rhombohedral Mg2(OH)3Cl (R-3m, no. 166) by PBE => V/N 11.3 Å³ per atom
BaMn2Ni2As3 (Cmc21) by r2SCAN => V/N 19.1 Å³ per atom
SrRuZnP2 (P4/nmm) by r2SCAN => V/N 19.4 Å³ per atom
hexagonal SrBe3O4 (P-62c, no. 190) by PBEsol => V/N 10.1 Å³ per atom [experimental value: volume 10.21 Å³/atom (diffraction)]